First-principles data

compound  space group  case  experimental value  functional  remark  result
YHf3N4  P63/mmc  -  -  DFT-r2SCAN  -  density of states within about 0.4 eV of the Fermi level 0.277 states/eV per atom; shear modulus (Hill average) 163.5 GPa; Young's modulus (Hill average) 400.4 GPa; elastic constant C11 456.5 GPa; elastic constant C12 129.7 GPa; elastic constant C13 139.8 GPa
Mn$_3$Pt  #221  -  -  DFT-r2SCAN  not the ground state; doubtful  formation energy -0.3 eV per atom
LiAlSe2 (lithium aluminum selenide)  I-42d, #122  -  LiAlSe2 (Pna21): band gap 3.6 eV (powder, optical band gap)  HSEsol  -  calculated smallest direct gap 3.803 eV; hole mass (harmonic mean over directions) 0.544 m_e
Sn$_4$Zn$_4$S$_7$Se  #156  -  -  rev-vdW-DF2  -  density of states within about 0.4 eV of the Fermi level 0.223 states/eV per atom
SiSe$_2$  #227  -  SiSe2 (phase not stated): band gap 2.4 eV  DFT-HSE06  -  calculated band gap 0.0 eV
Sc$_2$S$_2$Se  #71  +1.5% shear strain between [001] and [100]  -  SCAN+rVV10  -  mean electron effective mass 0.47 electron masses
Sc$_4$SiGeO$_{10}$  #119  -  -  DFT (LDA)  -  calculated band gap 2.5 eV
Cr2Cu2SbS6  C2/m  spins parallel  -  WC  -  largest spin moment on one atom 2.774 μB
cubic Laves phase ScCo$_2$  -  -  -  DFT-PBEsol  -  net magnetic moment 0.5 μB per atom
TiV$_5$  #164  -  -  PET-OMat-S (machine-learned potential)  -  formation energy 0.0 eV per atom
SnZrS$_2$Se$_2$  -  2D form, on the lattice of SnGeS2Se2  -  PET-OMat-S (machine-learned potential)  without LO-TO splitting  highest zone-center phonon frequency 331 cm⁻¹
NaLiSn4Cl10  I422  at 2 GPa  -  PET-MAD-S 1.6 (machine-learned potential)  -  volume 24 Å³ per atom
ordered Mg$_{0.5}$Hg$_{0.5}$Te  #31  -1.5% uniaxial strain along [010]  -  PBEsol+D3  -  hole mass (harmonic mean over directions) 0.436 m_e
Sr$_3$AsClBr$_2$  #123  -1% biaxial strain in the (001) plane  -  MACE-MPA-0 (machine-learned potential)  -  volume 34 Å³ per atom
AuSbSn  #166  -  -  BEEF-vdW  -  reflectance at 589 nm 70.86 %; refractive index at 589 nm 2.163; extinction coefficient at 589 nm 4.437; refractive index at 193 nm 0.650; extinction coefficient at 193 nm 1.908
RhAl$_2$Cu$_2$  #83  -0.5% biaxial strain in the (001) plane  -  mBEEF  doubtful: it relaxed to a cell whose proportions differ from the given one's by over 8%  volume 13 Å³ per atom
FeIr4Al3  P4/mmm  -  -  DFT-HSE06  -  transverse speed of sound in a polycrystal 2.901 km/s; elastic Debye temperature 406.1 K
Lu$_2$S$_3$  #70  -  -  mBEEF  -  calculated smallest direct gap 2.330 eV
TaCo$_3$  #139  -  -  vdW-DF-cx  -  density of states within about 0.2 eV of the Fermi level 1.251 states/eV per atom
Pt$_3$TeS$_3$Se$_2$  #156  -3% biaxial strain in the (0001) plane, other dimensions held  -  rev-vdW-DF2  -  density of states within about 0.2 eV of the Fermi level 0.270 states/eV per atom; energy relative to the unstrained cell 29.26 meV/atom; mean in-plane stress, positive in tension -8.306 GPa
Kr  Fm-3m  -  Kr (solid): band gap 11.6 eV (direct)  rVV10  -  calculated band gap 6.8 eV
SrMnCl$_4$  #10  -  -  r2SCAN+rVV10  -  formation energy -2.2 eV per atom
Mn$_2$B  #140  +1.5% biaxial strain in the (001) plane  -  DFT (LDA)  -  density of states within about 0.2 eV of the Fermi level 0.784 states/eV per atom
BaSrAg$_2$Au$_2$Sn$_2$Se$_8$  #3  -  -  revM11  -  calculated smallest direct gap 5.431 eV
MoCl$_3$  #221  -  MoCl3 (C2/c): volume 22.32 Å³/atom (diffraction)  DFT-r2SCAN  -  volume 27 Å³ per atom
CO$_2$-III  #64  at 2 GPa  -  HSE06+D3  -  mean electron effective mass 0.71 electron masses
AuSn  #191  -  AuSn (NiAs type, P63/mmc): density 11.6 g/cm³  DFT-r2SCAN  -  density 10.79 g/cm³; mean distance to the nearest neighbour 2.886 Å; lattice constant a 6.145 Å; lattice constant c 4.457 Å; mean distance from the Au site to its 10 nearest neighbours 2.983 Å
Pb3CdS4  Pmn21  -  -  DFT-PBEsol  -  formation energy -0.5 eV per atom
PbGe$_4$SiN$_8$  #82  -1.6% uniaxial strain along [001]  -  DFT-HSE06  -  calculated band gap 2.8 eV
AuCu$_2$Li  #119  -  -  DFT-r2SCAN  -  density 10.46 g/cm³; mean distance to the nearest neighbour 2.647 Å; lattice constant a 3.751 Å; lattice constant c 7.472 Å; mean distance from the Li site to its 12 nearest neighbours 2.649 Å
La2WO6  Pmn21  -  -  DFT-PBEsol  -  lowest optical phonon at the zone centre (negative if imaginary) 42.66 cm⁻¹; mean electronic relative permittivity 4.714; long-wavelength refractive index (mean over directions) 2.171
MnRu$_2$As  #123  spins up-up-down  -  DFT-r2SCAN  doubtful  energy relative to the parallel start 80.28 meV per Mn atom